ErYO$_{2}$(CN$_{2}$) [P3m1] by r2SCAN shifted to the HSE06 gap → refractive index at long wavelengths 1.94, electronic permittivity 3.78, refractive index at 589 nm 1.98, birefringence at long wavelengths 0.326, birefringence at 589 nm 0.356, Abbe number 38
C10H8ClCuN2S [P-1] by r2SCAN+rVV10 → quadrupole coupling size (S) 33.2 MHz, highest NQR line (S) 17.1 MHz, field gradient Vzz (Cl) -6.15 ×10²¹ V/m², field gradient's asymmetry (Cl) 0.59, quadrupole coupling size (Cl) 12.1 MHz, highest NQR line (Cl) 6.42 MHz
Sr$_{2}$Sc$_{2}$Sn$_{2}$O [I4/mmm] by r²SCAN → volume 25 Å³/atom
Mn2TeS6 [C2/m] by r2SCAN+rVV10 → mean Bader basin volume (Mn) 9.2 Å³, mean Bader basin volume (Te) 18.5 Å³, mean Bader basin volume (S) 24.9 Å³
SrCaAu$_{2}$Bi$_{2}$ [P$\bar{3}$m1] by r2SCAN+rVV10 → mean Bader basin volume (Sr) 20.6 Å³, mean Bader basin volume (Ca) 14.6 Å³, mean Bader basin volume (Au) 30.6 Å³, mean Bader basin volume (Bi) 35.2 Å³
MnSnTeO$_{6}$ [P321] by r2SCAN+U → net moment 0.2 μB/atom; vs measured: saturation moment per atom 0.5444 μB (chiral trigonal, MnSb2O6 type, powder, 2.5 K, pulsed-field magnetisation)
CrPt9Sb2 [P4/mmm] by r²SCAN (remark: metallic, and in good metals electrons carry most of the heat) → bulk over shear modulus 3.94, longitudinal sound speed 3.99 km/s, transverse sound speed 1.74 km/s, mean sound speed 1.96 km/s, Debye temperature 232 K, minimum lattice thermal conductivity 0.65 W/(m K)
Tl$_{3}$YNp$_{2}$Se$_{6}$ [C2/m] by r2SCAN+rVV10 → magnetisation 0.26 T
Ca$_{8}$As$_{5}$Se [I$\bar{4}$] by r2SCAN+rVV10 → permittivity at 633 nm (ε1) 7.6, permittivity at 633 nm (ε2) 0.15
C$_{17}$H$_{14}$N$_{4}$S [P2$_{1}$] by r2SCAN+rVV10 → energy above hull 225 meV/atom, cohesive energy 5.14 eV/atom, density 1.43 g/cm³
Sc$_{6}$AlSn$_{2}$ [P$\bar{6}$2m] by r²SCAN → states at the Fermi level per eV per atom of its element (Sc 3d) 0.65, states at the Fermi level per eV per atom of its element (Al 3p) 0.11, states at the Fermi level per eV per atom of its element (Sn 5s) 0.006, states at the Fermi level per eV per atom of its element (Sn 5p) 0.093
SrSnSb [Cmcm] by r2SCAN+rVV10 → unscreened plasma energy of free electrons 3.45 eV, least unscreened plasma energy over polarisations 2.65 eV, lowest plasmon 12.63 eV, sunlight absorbed by an opaque piece 55 %, daylight through a 10 nm film 36 %, width of hyperbolic range 0.35 eV
UO$_{2}$Cl$_{2}$ (uranyl dichloride) [Pnma] by r²SCAN → electron mass (along b) 9.3 m_e
BaNb$_{2}$O$_{6}$ (barium metaniobate) [Pmma] by r²SCAN → distance to the next valence band 0.00 eV
CaAu$_{2}$S$_{2}$ [I4$_{1}$/amd] by r2SCAN shifted to the HSE06 gap → calculated onset above band gap 0.04 eV, onset of direct absorption at 10 per μm 2.66 eV, direct absorption at 589 nm 0.72 per μm, efficiency of an ideal solar cell 0.5 μm thick by direct absorption 19.5 %
BaFeN$_{3}$ [Cmcm] by r²SCAN → largest spin moment within a sphere 2.45 μB
PbYF$_{5}$ [C2/c] by r²SCAN → electron density of states mass 1.3 m_e, effective density of conduction states at 300 K 3.6e+19 per cm³, distance to the next conduction band 0.11 eV, hole mass 4.0 m_e, hole density of states mass 6.1 m_e, effective density of valence states at 300 K 3.8e+20 per cm³
Fe$_{6}$AlB$_{2}$ [Immm] by r²SCAN → bulk modulus 181 GPa
Ba2AlRuO6 [Fm-3m], 99Ru Mössbauer spectrum by r²SCAN → isomer shift against Ru metal (Ru) -0.07 mm/s, quadrupole coupling (Ru) 0.01 mm/s, field gradient Vzz (Ru) 0.147 ×10²¹ V/m², field gradient's asymmetry (Ru) 0.00
Zr$_{3}$Rh$_{4}$Si$_{4}$ [Immm] by r²SCAN (remark: metallic, and in good metals electrons carry most of the heat) → bulk over shear modulus 2.06, longitudinal sound speed 6.51 km/s, transverse sound speed 3.53 km/s, mean sound speed 3.94 km/s, Debye temperature 469 K, minimum lattice thermal conductivity 1.2 W/(m K)
Ba$_{2}$PdUO$_{6}$ [C2/m] by r²SCAN → calculated least direct gap with spin-orbit coupling 1.22 eV
C5H9CdClN2S3 [P-1] by r2SCAN+rVV10 → field gradient Vzz (Cd) 2.78 ×10²¹ V/m², field gradient's asymmetry (Cd) 0.80, field gradient Vzz (Cl) -6.39 ×10²¹ V/m², field gradient's asymmetry (Cl) 0.38, quadrupole coupling size (Cl) 12.6 MHz, highest NQR line (Cl) 6.46 MHz
Cs$_{2}$PdCl$_{2}$F$_{4}$ [I4/mmm] by r²SCAN → electrons per atom (filled shells, Cs 5p) 6.0, band centre from the valence band top (filled shells, Cs 5p) -5.49 eV, electrons per atom (filled shells, Pd 4d) 7.8, band centre from the valence band top (filled shells, Pd 4d) -3.30 eV, electrons per atom (filled shells, Cl 3p) 5.4, band centre from the valence band top (filled shells, Cl 3p) -1.04 eV
C6H4BF3N2Se [P-1] by r2SCAN+rVV10 → volume 11 Å³/atom; vs measured: volume 11.80 Å³/atom (296 K, diffraction)